r2SCAN predicts that CdCr2SeS3 (010) (space group Imm2) has a surface energy σ of 1.11 J/m2.

HSE06 predicts that NaLaNb2O7 (space group I-4m2) has a calculated bandgap of 3.07 eV.

r2SCAN predicts that VFeCo4Ga2 (space group R-3m) has a volume per atom of 11.7 Å3/atom.

r2SCAN predicts that RbLiO (space group Pnma) has a density ρ of 3.56 g cm⁻³, an energy relative to competing phases of 0 meV atom⁻¹ and an energy of cohesion of 3.24 eV/atom.

r2SCAN gives Al2Zr5N3 (01-12) (space group R-3m) an electron work function of 3.44 eV.

r2SCAN gives Au5Tl (11-21) (space group P6/mmm) an electron work function of 4.49 eV.

r2SCAN predicts that Sc3TiN4 (space group Cmmm) has a net magnetization of 0.00 Bohr magnetons per atom.

r2SCAN gives tetragonal Mo5Si3 a volume per atom of 14.2 Å3/atom. In experiments on it, the volume is 14.17 Å³/atom (diffraction).